Na4Ni7(PO4)6 (Cm): calculated and measured properties

### Volume
| source | value | notes |
|---|---|---|
| r²SCAN+U | 11.27 Å³/atom | calculated |
| experiment | 11.13 Å³/atom | diffraction |